According to DFT (PBEsol), MnP-type NiGe(0 0 1) (slab thickness = 11.5 Å) has a surface energy σ of 1.7 J m⁻².
At the r2SCAN meta-GGA level, the neutral Sc vacancy (V_Sc) (site 2 of 2) in Sc2InGaO6 (R3) (supercell of 40 atoms) shows an average outward relaxation of the first-neighbor shell around the defect of 0.194 Å and a maximum host-atom displacement of 0.369 Å.
According to rev-vdW-DF2, a sheet of SnMgO2 (Aem2) (3-layer) has an ionization energy of 5.1 eV.
According to DFT (PBE), δ′-Ti2N(0 0 1) (slab thickness = 8.8 Å) (remark: doubtful: it includes the strain energy of another functional's geometry) has a surface energy σ of 1.8 J m⁻².
According to PBE0@PBE, N at the O position (N_O) (site 1 of 6) in HfZr3O8 (Amm2) (with 12.5% nitrogen) has a theoretical maximum gap around the Fermi energy of 3.141 eV, a theoretical HOMO-LUMO energy gap ΔE_HL of 2.167 eV, a net spin magnetic moment per cell of 1 μB and a maximum site-projected spin moment of 0.231 μB.
At the DFT (PBEsol) level, Ca4Te3Se (Pm-3m) shows a hole eff. mass (directional harmonic avg.) of 0.310 mₑ, a VRH shear modulus G of 26.98 GPa, an E_VRH of 66.83 GPa, a Γ-point frequency of the computational cell's topmost phonon branch of 192.4 cm-1, an alloy formation enthalpy from the Fm-3m parent compounds CaTe and CaSe of 31.72 meV atom⁻¹ and a Poisson's ratio ν_H in the Hill approximation of 0.238.
According to DFT (PBEsol), the neutral C vacancy (V_C) (site 3 of 3) in Al8BC5 (R-3m) (supercell of 42 atoms) (remark: doubtful) has an average DOS within approximately ±0.4 eV of the Fermi level of 0.125 states/eV per atom.
In experiments on ZnTe (P63mc), the band gap is 2.3 eV (nanostructure, micro-photoluminescence of single nanowires at room temperature). According to PBE0@PBE, wurtzite ZnTe(10-10) (slab thickness = 3.8 Å) has a theoretical electronic band gap of 3.7 eV.
According to DFT-LDA, MgCo6Si6 (P6/mmm) has an average DOS within approximately ±0.4 eV of the Fermi level of 0.482 states/eV per atom.
At the DFT (PBEsol) level, NaLiTa2O6 (R3) shows a hole eff. mass (directional harmonic avg.) of 2.304 mₑ, a VRH shear modulus G of 81.84 GPa, an E_VRH of 200.4 GPa, an elastic modulus C11 of 228.5 GPa, an elastic modulus C12 of 45.75 GPa and an elastic modulus C13 of 76.16 GPa.
According to DFT (PBEsol), the neutral Bi vacancy (V_Bi) in BiSc2InN4 (P4/mmm) (32-atom simulation cell, with respect to the elemental phases) has a formation enthalpy of 0.1 eV.
According to DFT (PBEsol), LiCo2GaO4 (C2/m) (remark: without LO-TO splitting) has an ω_max(Γ) of 543 cm-1.
At the SevenNet-0 (machine-learned potential) level, the neutral Al vacancy (V_Al) in LaYAl2O6 (R32) (40-atom simulation cell, with respect to the elemental phases) shows a formation enthalpy of 11.1 eV.
According to DFT (PBEsol), Cs2InAlBrCl5 (I4mm) has a Γ-point frequency of the computational cell's topmost phonon branch of 326.3 cm-1 and an alloy formation enthalpy from the Fm-3m parent compounds Cs2InAlBr6 and Cs2InAlCl6 of 1.228 meV atom⁻¹.
At the DFT (PBE) level, the (010) surface of NiSb2 (Pnnm) (9.6 Å film) shows an average DOS within approximately ±0.2 eV of the Fermi level of 0.553 states/eV per atom.
According to LAK, a neutral Zr vacancy in ZrTi3N4 (Pm-3m) (32-atom cell) has an average DOS within approximately ±0.4 eV of the Fermi level of 0.385 states/eV per atom.